DFT results

Formula; Space group; expt.; Method; Remark; Result
titanium tin carbide MAX phase; -; -; vdW-DF3-opt2; -; "elastic stiffness coefficient c33 271 GPa; elastic stiffness coefficient c44 101 GPa; elastic stiffness coefficient c66 92.6 GPa"
beta-sodium borohydride; P42/nmc; NaBH4 (Fm-3m): formation enthalpy = -188.6 kJ/mol (298 K); HSEsol; -; heat of formation -0.36 eV/atom
α-quartz GeO2; P3121; a = 4.987, c = 5.652 Å (alpha-quartz type, 300 K, diffraction); vdW-DF3-opt2; -; "length of lattice vector a 4.958 Å; unit-cell parameter c 5.701 Å"
ThS; Fm-3m; volume = 22.93 Å³/atom (diffraction); optB86b-vdW; -; volume per atom 23.1 Å3/atom
AlNb2C MAX phase; -; -; DFT (LDA); -; volume per atom 14.1 Å3/atom
UO2 (uranium dioxide); Fm-3m; -; vdW-DF3-opt2; -; magnetic moment 0.67 μ_B/atom
NZP-type RbTi2P3O12; -; bulk modulus = 104 GPa (R-3c, single crystal, high-pressure single-crystal XRD); PET-OMAD, Reuss's bound at 300 K, on a structure that the potential relaxed and DFT didn't; -; bulk modulus B0 113 GPa
h-yttrium manganite; P63cm; ordered moment = 2.9 μB (hexagonal, for Mn, 30 K, neutron powder diffraction); HSEsol; -; Mn spin moment 3.20 μB
Rb(H2SeO3)(HSeO3); P212121; optical gap = 4.84 eV (single crystal, 293 K, optical absorption edge); B3LYP; -; theoretical minimum direct band gap 6.07 eV
L12 FeNi3; Pm-3m; -; vdW-DF2; -; heat of formation -0.08 eV/atom
lacunar spinel GaV4Se8; F-43m; -; BEEF-vdW; -; V spin moment 1.23 μB
InTi2C; P63/mmc; -; PBE+D3; -; "G_iso 107 GPa; E_iso 257 GPa; isotropic Poisson ratio ν 0.195; elastic stiffness coefficient c11 306 GPa; elastic stiffness coefficient c12 71.4 GPa; elastic stiffness coefficient c13 61.0 GPa"
neighborite (sodium magnesium fluoride); -; bulk modulus = 75.7 GPa (orthorhombic perovskite, 298 K, adiabatic, isotropic average); hybrid DFT (HSE06); -; bulk modulus B0 74 GPa
CdO; Fm-3m; zone-centre LO phonon = 527 cm⁻¹ (cubic); BEEF-vdW; the same as its TO mode, since it is a metal in this method; ωLO(q → 0) 228 cm-1
Heusler MnRu2Ge; -; -; SCAN; -; volume per atom 13.1 Å3/atom
NiYGe3; Cmmm; -; vdW-DF2; -; volume per atom 20.2 Å3/atom